| Formula | Space group | System | Functional | Remark | Result | measured |
|---|---|---|---|---|---|---|
| alpha-molybdenum trioxide | Pnma | - | rev-vdW-DF2 | - | density 4.64 g/cm3; ΔE vs. competing phases 26 meV/atom | density = 4.692 g/cm³ (orthorhombic) |
| Cd2SbAs | Pca21 | (100) surface | r2SCAN+rVV10 | - | surface energy γ 0.6 J/m^2 | - |
| Sc3MgRu4 | Im-3m | - | DFT-r2SCAN | - | calculated bandgap energy 0.0 eV | - |
| trigonal WNb₅Li₅O₁₈ | P3 | - | r2SCANh, of the electrons alone, at long wavelengths | - | birefringence magnitude 0.066; refractive index 2.175 | - |
| hexagonal Tc₂Cr₃C₄ (20-21) surface | P6₃/mmc | no spin | DFT-r2SCAN | - | surface energy γ 3.3 J/m^2 | - |
| orthorhombic Hf₄Rb₄Ge₃O₁₆ (001) surface | Pba2 | - | DFT-r2SCAN | may be polar | surface energy γ 0.8 J/m^2 | - |
| orthorhombic barium zinc oxysulfide | Cmcm | - | r2SCANh | - | calculated bandgap energy 3.3 eV | band gap = 3.9 eV (powder, diffuse reflectance) |
| Cs5InPb8 | R-3m | - | r2SCAN+rVV10 | - | rigidity modulus 6 GPa; Young modulus 16 GPa | - |
| rhombohedral CoFe₃Y₂ | R-3m | - | DFT-r2SCAN | - | volume 16 Å3/atom | - |
| monoclinic NiRb₃O₃ | P2₁/c | - | r2SCAN+U | - | rigidity modulus 14 GPa; Young modulus 37 GPa | - |
| orthorhombic BiLaTe₅ | Cmcm | - | r2SCAN+D4 | - | calculated bandgap energy 0.0 eV | - |
| triclinic ordered Cs₂Hg₀.₅Cd₀.₅Sn | P-1 | - | r2SCAN+rVV10 | - | calculated bandgap energy 0.4 eV | - |
| monoclinic Cu₂Sr₄O₇ | P2₁/c | - | perturbation theory (r2SCAN+U) | - | ε_∞ (AMSET input) 6.1 | - |
| tetragonal Au₅LiSi | P4/mmm | - | DFT-r2SCAN | - | density 14.24 g/cm3; ΔE vs. competing phases 11 meV/atom; cohesive energy per atom 3.55 eV per atom; DOS at E_F 0.28 per eV per atom | - |
| Cs2RbBiTe3 | P213 | - | r2SCAN+rVV10 | - | net spin moment 0.0 μB per atom | - |
| trigonal tungsten disulfide | P31m | - | r2SCAN+rVV10 | - | enthalpy of formation -0.7 eV per atom | WS2 (hexagonal, P63/mmc): formation enthalpy = -259.4 kJ/mol, or -0.8962 eV/atom (298 K) |
| tetragonal GaAuZn₂Te₄ | I-42m | temperature: 300 | DFT-r2SCAN | - | c-axis κ_lat at 300 K from first-principles Boltzmann transport (r²SCAN) 1.31 W/(m·K) | - |
| cubic RuVP | F-43m | temperature: 300 | Boltzmann equation in PET-MAD, on a structure that the potential relaxed and DFT didn't | - | orientationally averaged κ_ph at T = 300 K from the BTE with MLIP force constants 48.94 W/(m·K); BTE-calculated κ_latt in the direction of easiest heat flow at 300 K (ML interatomic potential) 48.94 W/(m·K); lattice contribution to the thermal conductivity at 300 K, minimized over direction (Boltzmann equation, ML interatomic potential) 48.94 W/(m·K); ratio of largest to smallest principal lattice thermal conductivity at 300 K from the phonon Boltzmann equation with a machine-learnt potential 1.00; MLIP-BTE average κ_lat at 300 K with no isotope scattering 53.16 W/(m·K); average fractional linewidth Γ/ω at T = 300 K from the phonon BTE with an ML potential 0.20 % | - |
| rhombohedral BeZnSe₂ | R3m | temperature: 300 | r2SCAN+rVV10 | - | r2SCAN-BTE phonon thermal conductivity at 300 K, maximised over all directions 25.25 W/(m·K); κ_L (avg., isotopically pure, 300 K, r2SCAN-BTE) 25.91 W/(m·K); four-phonon scattering rate of heat-carrying phonons normalized to their total rate at 300 K (Boltzmann equation, r2SCAN functional) 10.0 %; phonon mean free path at 50% cumulative lattice thermal conductivity at 300 K (BTE, r2SCAN) 107.5 nm; lattice thermal conductivity along the a axis at 300 K from the Boltzmann transport equation with r2SCAN 25.25 W/(m·K); r2SCAN lattice thermal conductivity κ_L in the b direction at 300 K from the phonon Boltzmann equation 25.25 W/(m·K) | - |
| orthorhombic GaBa₂CsTe₄ | Pnma | - | r2SCAN+rVV10 | - | bulk modulus 25 GPa | - |
| tetragonal In₄PH₄I₅ | P-4 | - | r2SCAN+rVV10 | - | density 4.78 g/cm3; cohesive energy per atom 2.51 eV per atom | - |
| Be2B2O5 | Imm2 | - | DFT-r2SCAN | - | calculated bandgap energy 6.6 eV | - |
| monoclinic Pd₂NiP₄S₂ | P2₁/c | - | r2SCAN+rVV10 | - | volume 17 Å3/atom | - |
| NaPb2IO6 | Pa-3 | (210) surface | DFT-r2SCAN | perhaps lowered by a distortion | surface energy γ 0.7 J/m^2 | - |
| Ag2Hg2AsI3 | P-4m2 | - | DFT-r2SCAN | - | net spin moment 0.0 μB per atom | - |
| Sr2CaHf2Ta2O12 | P1 | - | DFT-r2SCAN | - | enthalpy of formation -3.5 eV per atom | - |
| rhombohedral SnBi₂AgTlSe₂S₃ | R3m | carriers: holes, per-atom: 0.05 | DFT-PBEsol | the doped crystal may be unstable | superconducting critical temperature T_c at a hole concentration of 0.05 per atom 21.7 K; superconducting critical temperature T_c at a hole doping of 0.05 per atom (anisotropic theory) 21.3 K; electron-phonon coupling constant λ at a doping of 0.05 holes per atom 2.07; ħω_log at a doping level of 0.05 holes per atom 10.3 meV | - |
| monoclinic ThAl₂Ba₃O₈ | P2₁/c | - | DFT-r2SCAN | - | density 5.85 g/cm3; ΔE vs. competing phases 51 meV/atom; cohesive energy per atom 6.31 eV per atom | - |
| RbLiMg5Zn2Te8 | C2 | - | HSE06, on the structure from r2SCAN, of the electrons alone, at long wavelengths | - | n_HSE06 2.012; Δn (HSE06) 0.340 | - |
| Rb4CuCdSnSb | Pmma | - | DFT-r2SCAN | - | volume 39 Å3/atom | - |
| trigonal Al₂KGeAs | P3m1 | temperature: 300 | Boltzmann equation in r2SCAN+rVV10 | - | isotropic average of the lattice thermal conductivity tensor at 300 K (Boltzmann transport, r2SCAN meta-GGA) 6.52 W/(m·K); smallest principal value of the lattice thermal conductivity tensor at 300 K from r²SCAN with van der Waals interactions 2.64 W/(m·K); lattice thermal conductivity anisotropy κ_max/κ_min at 300 K (dispersion-corrected r2SCAN) 3.2; mean fractional phonon linewidth ⟨Γ/ω⟩ at T = 300 K from vdW-corrected r²SCAN 1.3 %; fraction of the phonon thermal conductivity carried by interband tunneling at 300 K (r2SCAN BTE) 1.21 % | - |
| rhombohedral carbonyl sulfide | R3m | - | HSE06+D3 | - | volume 22 Å3/atom | - |